Calculated properties

At the LDA level, an isolated sheet of tetradymite-type Sb2SeTe2 (3 monolayers) shows a calculated band gap E_g of 0.23 eV. When bulk Sb2SeTe2 (R-3m) is measured, the band gap is 0.34 eV (296 K, optical transmission).

According to HSE03, the (100) surface of yttrium orthoniobate (YNbO4) (P2_1) (15.3 Å thick film) has a calculated band gap E_g of 3.76 eV. As measured, bulk YNbO4 (C2/c) has a band gap of 4.4 eV (transmittance).

According to HSE06@PBE, an isolated sheet of gamma-gallium monoselenide (3 monolayers) has a calculated band gap E_g of 1.95 eV. When GaSe (R3m) is measured, the band gap is 3.0 eV (film, doped, 2 layers, 77 K, Scanning tunnelling spectroscopy).

At the LDA level, the (001) surface of Au2Mn (I4/mmm) (17.4 Å thick film) shows a calculated band gap E_g of 0.00 eV.

At the PBE0@PBE level, the (11-20) surface of Zn3SSeTe (P3m1) (8.1 Å thick film) shows a calculated band gap E_g of 3.52 eV.

At the PBEsol level, the (110) surface of NbTaC2 (P4/mmm) (4.4 Å thick film) shows a calculated band gap E_g of 0.00 eV.

According to PBEsol, the (100) surface of MgBe2Pb2S5 (C2/m) (12.9 Å thick film) has a calculated band gap E_g of 0.79 eV.

At the HSE06 level, the (11-20) surface of GaIn3N3As (P3m1) (7.1 Å thick film) shows a calculated band gap E_g of 0.21 eV.

At the r2SCAN level, the (110) surface of Zn2Mg3O5 (I4/mmm) (6.4 Å thick film) shows a calculated band gap E_g of 2.62 eV.

At the PW91 level, the (110) surface of B2 NiAl (Pm-3m) (10.2 Å film) shows a calculated band gap E_g of 0.00 eV. In the lab, bulk NiAl (CsCl structure, Pm-3m) shows a band gap of 0 eV (metallic, no gap).

According to GLLB-SC, an isolated sheet of Ga2TeSe (R3m) (3 monolayers) has a calculated band gap E_g of 1.18 eV. In the lab, GaTe0.5Se0.5 (alloy, monoclinic, C2/m) shows a band gap of 1.8 eV (nanostructure, photoluminescence).

According to r2SCAN, NbTaYLaO8 (C2) has a calculated band gap E_g of 4.29 eV.